Computed values

tetragonal NbTi2Si2 (P4/mbm, #127)
functional: MS-PBEl
N(E) within ~0.2 eV of E_F: 0.464 states/eV per atom

layered CoLiO2 (R-3m, #166)
functional: TPSSh
calculated electronic band gap: 2.9 eV

Ti3Zn2Ga (P4/mmm), +1.5% biaxial strain in the (001) plane
functional: HISS
remark: without LO-TO splitting
highest optical phonon frequency at Γ: 254 cm-1

rhombohedral KNbO3 (R3m)
functional: MS-PBEl
formation energy from the elements: -2.5 eV atom⁻¹
lab value: KNbO3 (orthorhombic perovskite, Amm2): formation enthalpy = -1336 kJ/mol (powder, 298 K, oxide melt solution calorimetry with thermochemical cycle)